Simulation summary

[DFT (PBEsol)] Sc4ZnMgO8 (F-43m, no. 216): atomic volume = 12 Å³/atom
[DFT (PBEsol)] Bi2Sn2Ni3 (C2/m, no. 12), (001) plane strained biaxially by +1.5%, remaining dimensions unchanged: average nearest-neighbor distance = 2.655 Å, shortest center-to-vertex distance in the Sn coordination polyhedron = 2.656 Å, maximum distance from Sn to its first-shell neighbors = 2.793 Å
[MACE-MPA-0 (machine-learned potential)] GeZrO4 (P21/c, no. 14): formation enthalpy = -2.6 eV/atom
[HSE06@PBE] Pt3Cs2S2Se2 (Fmm2, no. 42), under biaxial strain of +2% in the (001) plane: calculated energy band gap = 2.5 eV
[GLLB-SC] CsCl-type cesium auride (Pm-3m, no. 221), at a pressure of 2 GPa: electron band mass = 0.27 m0
[DFT (PBEsol)] Pd3PtAl3Ge (R3), +1.6% biaxial strain in the (0001) plane: electronic density of states near the Fermi level (within about 0.2 eV) = 0.239 states/eV per atom, strain energy per atom = 5.906 meV atom⁻¹, half-trace of the in-plane stress tensor (compression negative) = 4.062 GPa
[DFT-LDA] InGaNAs (R3m), +2% biaxial strain in the (11-20) plane, other dimensions held: electronic density of states near the Fermi level (within about 0.2 eV) = 0.319 states/eV per atom, half-trace of the in-plane stress tensor (compression negative) = 3.579 GPa
[rSCAN] NbSe2, sheet: work function = 5.7 eV
[DFT (PBEsol)] Zn3S2Se (P3m1, no. 156), under biaxial strain of +4.5% in the (0001) plane: calculated Eg (direct) = 1.296 eV
[DFT (PBE)] KLaZr2O6 (I-42m), +1.6% biaxial strain in the (001) plane, other dimensions held: calculated energy band gap = 3.5 eV
[MACE-MPA-0 (machine-learned potential)] Ga2VTaBe2 (P-6m2, no. 187) (remark: without LO-TO splitting): top zone-centre optical mode = 558 1/cm
[rev-vdW-DF2] Sc2Ge2Se5 (P-3m1, no. 164): density = 4.955 g/cm^3, average nearest-neighbor distance = 2.718 Å, lattice constant a = 3.913 Å, unit-cell edge length c = 15.92 Å, average distance from the Se site to the atoms in its nearest-neighbour shell = 2.772 Å
[DFT-LDA] NiAs2O4 (P42/mbc, no. 135) (remark: doubtful: it includes the strain energy of another functional's geometry): formation enthalpy = -1.1 eV/atom
[PET-OMat-S (machine-learned potential)] Cr3ZrN4 (Cmmm, no. 65) (remark: not the ground state): lowest Γ-point phonon frequency excluding acoustic modes (imaginary reported as negative) = 120.3 1/cm
[MACE-MPA-0+D3(BJ) (machine-learned potential)] MgAg2GeS4 (Aem2, no. 39): atomic volume = 22 Å³/atom
[AM05] ScInN2 (R-3m), +1.5% biaxial strain in the (0001) plane: calculated energy band gap = 1.9 eV
[DFT (PBEsol)] TaNbMo2Al12 (Pmmm), -3.6% uniaxial strain along [100]: electronic density of states near the Fermi level (within about 0.4 eV) = 0.350 states/eV per atom, strain energy per atom = 8.756 meV atom⁻¹, σ (uniaxial, tension positive) = -5.161 GPa
[DFT (PBE)] ZrTiSi4 (F222): electronic density of states near the Fermi level (within about 0.2 eV) = 0.355 states/eV per atom
[MACE-MPA-0 (machine-learned potential)] In2AlNSb2 (I-4m2), -3% biaxial strain in the (001) plane, other dimensions held: strain energy per atom = 19.50 meV atom⁻¹, half-trace of the in-plane stress tensor (compression negative) = -4.238 GPa
[r2SCAN meta-GGA] ScAs (F-43m): atomic volume = 28 Å³/atom [observed: ScAs (Fm-3m): volume = 20.39 Å³/atom (diffraction)]
[DFT (PBEsol)] SrCa2P2O8 (R-3m, no. 166), +3.6% axial strain along [0001] at fixed cross-section: electron band mass = 1.45 m0
[DFT (PBEsol)] Al2LuLaO6 (P4/mmm, no. 123): electron band mass = 0.49 m0
[MACE-MPA-0 (machine-learned potential)] AlGa2ScO6 (R3, no. 146), under biaxial strain of -2.25% in the (0001) plane: strain energy per atom = 14.20 meV atom⁻¹, half-trace of the in-plane stress tensor (compression negative) = -10.26 GPa
[PBE0@PBE] Al4CdO7 (C2/c, no. 15): calculated energy band gap = 5.6 eV